Calculated properties

compound & space group & case & functional & remark & calculated direct gap Eg,dir [eV] & lab value \\
\hline
Ga2AlN3 & P3m1 & at 6 GPa & HSE06@PBE & - & 3.922 & Ga2AlN3 (alloy, P63mc): band gap 4.09 eV (film, photoluminescence peak) \\
Li₄ZrTiSi₂O₁₀ & P4mm, no. 99 & +1.2% biaxial strain parallel to (001) & HSE06 & - & 5.265 & - \\
Mo2SSe3 & P3m1 & +2% biaxial strain in the (0001) plane & GFN1-xTB (tight binding) & doubtful: it relaxed to a cell whose proportions differ from the given one's by over 8% & 0.749 & - \\
BiAsSe₂Te & - & isolated sheet & HSE06@PBE & - & 1.634 & - \\
Cs2AgInCl6 double perovskite & Fm-3m & +1.5% biaxial strain in the (001) plane & PBE0@PBE & - & 2.926 & - \\
Ga3AlO6 & Cm & -0.75% biaxial strain in the (010) plane & HSE06@PBE & - & 4.707 & Al0.5Ga1.5O3 (alloy, monoclinic beta, C2/m): band gap 5.15 eV (film, XPS energy loss onset) \\
Pb3Ti2SnO9 & Pm & - & r2SCAN & - & 2.572 & - \\
BiSbTe₃ & Cm, no. 8 & - & PBEsol+D3(BJ) & - & 0.277 & - \\
magnesium hafnium tin oxide (Mg₂HfSnO₆) & Fm-3m, no. 225 & at 4.5 GPa & PBE & - & 0.987 & - \\
MgBe2As2 & P-3m1 & - & HSE06@PBE & - & 3.262 & - \\
NaIF₂ & R-3m, no. 166 & - & PBEsol & - & 2.695 & - \\
MgS & P63mc & - & PBE0@PBE & - & 5.083 & - \\
intermetallic CsBi & P2₁/c, no. 14 & applied [001]–[010] shear of +2.25% & r2SCAN & - & 0.494 & - \\
Cd₄S₂SeTe & R3m, no. 160 & +2% biaxial strain parallel to (0001) & PW91 & doubtful: the gap is so narrow that the bands may be crossed or inverted & 0.126 & - \\
R-Nb2O5 & C2/m & +1% uniaxial strain along [100] & HSE06@PBE & - & 4.798 & unstrained Nb2O5 (orthorhombic T-phase, Pbam): band gap 3.42 eV (powder, UV-vis spectroscopy) \\
HfZrS₃Se & - & isolated sheet & rev-vdW-DF2 & - & 0.737 & - \\
potassium sodium lithium selenide (KNaLi₂Se₂) & P4mm, no. 99 & +2% biaxial strain in (001), no Poisson relaxation & PBE & - & 2.050 & - \\
bismuth tantalum carbide (BiTaC₂) & R3m, no. 160 & - & HSE06 & - & 1.689 & - \\
cesium lithium niobium oxide (CsLiNb₂O₆) & R3m, no. 160 & - & r2SCAN & - & 3.415 & - \\
BCT-ZnO & - & - & r2SCAN+rVV10 & - & 1.154 & ZnO (wurtzite, P63mc): band gap 3.37 eV (bulk) \\
LaScO3 & P3m1 & on the lattice of LaYO3 & r2SCAN & - & 3.982 & unstrained LaScO3 (Pnma): band gap 6.0 eV (onset of optical conductivity) \\
sodium tantalum niobium oxide (Na₃TaNb₂O₉) & P-3m1, no. 164 & at 15 GPa & HSE06@PBE & - & 4.055 & - \\
zinc-blende BeSe & F-43m & - & GW (G0W0 from LDA) & - & 5.580 & smallest direct gap 5.5 eV (zincblende, direct gap at zone centre) \\
scandium indium aluminum nitride (Sc₂In₃AlN₆) & Pm, no. 6 & under uniaxial strain of +2% in the [100] direction & SCAN & - & 2.050 & - \\